## intermetallic NbSn (Pm-3m)
optPBE-vdW results
V/N: 20.1 Å³/atom

## CuYSTe (R-3m)
PBEsol results
V/N: 22.8 Å³/atom

## Sc4PAsBi2 (P2/m)
OFR2 results
V/N: 22.6 Å³/atom

## δ-SnAu (P6_3/mmc)
PBEsol results
V/N: 22.4 Å³/atom
observed: volume 22.35 Å³/atom (diffraction)